Fe3O4 (space group I41/amd) was studied in r²SCAN+U, where its maximum local magnetic moment equals 4.00 μ_B, its magnetization equals 0.91 T and its lowest energy among non-FM spin configurations, referenced to FM equals -104.3 meV per magnetic atom. Measurements on Fe3O4 (Fd-3m) find an ordered moment of 3.82 μB (for Fe, A site, polarized neutron diffraction). Measurements on Fe3O4 (magnetite, Fd-3m) find a saturation magnetisation of 0.6 T (saturation).
Within r²SCAN+U, triclinic V4Si2O11 (space group No. 2) (remark: the magnetic order is undecided) is found to have a maximum local magnetic moment of 1.47 μ_B, a magnetization of 0.00 T and a lowest energy among non-FM spin configurations, referenced to FM of -1 meV per magnetic atom.
Within DFT-r2SCAN, orthorhombic CoVO4 (space group No. 42) (remark: the magnetic order is undecided) is found to have a maximum local magnetic moment of 0.12 μ_B, a magnetization of 0.03 T, a spin polarization ratio at the Fermi energy (absolute value) of 38 % and a lowest energy among non-FM spin configurations, referenced to FM of 2 meV per magnetic atom.
Within DFT-r2SCAN, RbFe(CO3)2 (space group R-3) is found to have a maximum local magnetic moment of 3.96 μ_B, a magnetization of 0.00 T and a lowest energy among non-FM spin configurations, referenced to FM of -31 meV per magnetic atom.
Within r²SCAN+U, double perovskite Mn2FeReO6 is found to have a maximum local magnetic moment of 4.14 μ_B, a magnetization of 0.00 T and a lowest energy among non-FM spin configurations, referenced to FM of -25 meV per magnetic atom. As measured, Mn2FeReO6 (P21/c) has an ordered moment of 4.86 μB (for Fe, 1.5 K, neutron powder diffraction) and a saturation moment per atom of 0.5 μB (magnetisation).
alpha-CrO(OH) (space group No. 160) was studied in DFT-r2SCAN, where its maximum local magnetic moment equals 2.39 μ_B, its magnetization equals 0.00 T and its lowest energy among non-FM spin configurations, referenced to FM equals -11 meV per magnetic atom.
Within r²SCAN+rVV10, cubic Rb2NiPdCl6 (space group No. 225) is found to have a maximum local magnetic moment of 1.37 μ_B and a magnetization of 0.00 T.
MgFeO3 (space group R3) was studied in DFT-r2SCAN, where its maximum local magnetic moment equals 3.74 μ_B, its magnetization equals 0.24 T and its lowest energy among non-FM spin configurations, referenced to FM equals -40 meV per magnetic atom.
Within DFT-r2SCAN, CoV2O6 (space group C2) is found to have a maximum local magnetic moment of 2.38 μ_B, a magnetization of 0.00 T and a lowest energy among non-FM spin configurations, referenced to FM of -1 meV per magnetic atom. In experiments on CoV2O6 (C2/m), the ordered moment is 4.77 μB (for Co, including a large orbital part, at 4 K, by neutron diffraction, on a powder). In experiments on CoV2O6 (P-1), the saturation moment per atom is 0.3222 μB (powder, in a saturating field, 2 K, magnetisation isotherm).
Within DFT-r2SCAN, orthorhombic PbFeO(BO3) (space group No. 62) is found to have a maximum local magnetic moment of 3.64 μ_B, a magnetization of 0.00 T and a lowest energy among non-FM spin configurations, referenced to FM of -243 meV per magnetic atom.
monoclinic Ni2Te3O8 (space group No. 15) was studied in r²SCAN+rVV10, where its maximum local magnetic moment equals 1.63 μ_B, its magnetization equals 0.00 T and its lowest energy among non-FM spin configurations, referenced to FM equals -8 meV per magnetic atom.
Within DFT-r2SCAN, monoclinic Na3CuMn2Te4 (space group No. 8) is found to have a maximum local magnetic moment of 4.25 μ_B, a magnetization of 0.00 T and a lowest energy among non-FM spin configurations, referenced to FM of -89.6 meV per magnetic atom.
Within r²SCAN+U, cubic Cs2PbMnF6 (space group No. 225) is found to have a maximum local magnetic moment of 4.26 μ_B, a magnetization of 0.00 T and a lowest energy among non-FM spin configurations, referenced to FM of -1 meV per magnetic atom.
Within r²SCAN+rVV10, orthorhombic Cr2H3(NH2)3 (space group No. 35) is found to have a maximum local magnetic moment of 2.11 μ_B, a magnetization of 0.00 T and a lowest energy among non-FM spin configurations, referenced to FM of -228.4 meV per magnetic atom.
Within r²SCAN+U, orthorhombic RbMnAlF6 (space group No. 74) is found to have a maximum local magnetic moment of 4.23 μ_B, a magnetization of 0.00 T and a lowest energy among non-FM spin configurations, referenced to FM of -6 meV per magnetic atom.
Within r²SCAN+rVV10, monoclinic Na2FeF4 (space group No. 8) (remark: the magnetic order is undecided) is found to have a maximum local magnetic moment of 3.38 μ_B, a magnetization of 0.51 T and a lowest energy among non-FM spin configurations, referenced to FM of 0.0 meV per magnetic atom.
Within DFT-r2SCAN, KMnGaAs2 (space group I-4m2) is found to have a maximum local magnetic moment of 3.93 μ_B, a magnetization of 0.00 T and a lowest energy among non-FM spin configurations, referenced to FM of -252 meV per magnetic atom.
orthorhombic CsAgCoTe2 (space group No. 66) was studied in r²SCAN+rVV10, where its maximum local magnetic moment equals 2.21 μ_B, its magnetization equals 0.00 T and its lowest energy among non-FM spin configurations, referenced to FM equals -178 meV per magnetic atom.
Within vdW-DF3-opt2, beta-Cu2P2O7 is found to have a maximum local magnetic moment of 0.59 μ_B, a magnetization of 0.00 T and a lowest energy among non-FM spin configurations, referenced to FM of -43 meV per magnetic atom.
Within DFT-HSE06, rhombohedral Sr2CrRuO6 (space group No. 148) is found to have a maximum local magnetic moment of 2.34 μ_B and a magnetization of 0.00 T.
hexagonal Li3Hg (space group No. 191) was studied in DFT-r2SCAN, where its maximum local magnetic moment equals 0.03 μ_B, its magnetization equals 0.03 T, its spin polarization ratio at the Fermi energy (absolute value) equals 20 % and its lowest energy among non-FM spin configurations, referenced to FM equals 3 meV per magnetic atom.
Within r²SCAN+U, monoclinic MnAsO4 (space group No. 15) is found to have a maximum local magnetic moment of 3.32 μ_B, a magnetization of 0.66 T and a lowest energy among non-FM spin configurations, referenced to FM of 3 meV per magnetic atom.
Within DFT-PBE, BaFe2O4 (space group I-4) is found to have a maximum local magnetic moment of 3.20 μ_B, a magnetization of 0.00 T and a lowest energy among non-FM spin configurations, referenced to FM of -653 meV per magnetic atom. In the lab, BaFe2O4 (Cmc21) shows an ordered moment of 4.58 μB (for Fe).
orthorhombic Sc2MgMn3P3 (space group No. 38) was studied in DFT-r2SCAN, where its maximum local magnetic moment equals 3.41 μ_B, its magnetization equals 0.81 T, its spin polarization ratio at the Fermi energy (absolute value) equals 52 % and its lowest energy among non-FM spin configurations, referenced to FM equals 9 meV per magnetic atom.